Simulation summary

Mg2Lu5Li5O12 [I-4m2], ion: Mn2+ by a hybrid's calculation of manganese's light (HSE06 ΔSCF on r2SCAN+U's structure, scaled to measurement) -> Mn²⁺ emission energy 1.82 eV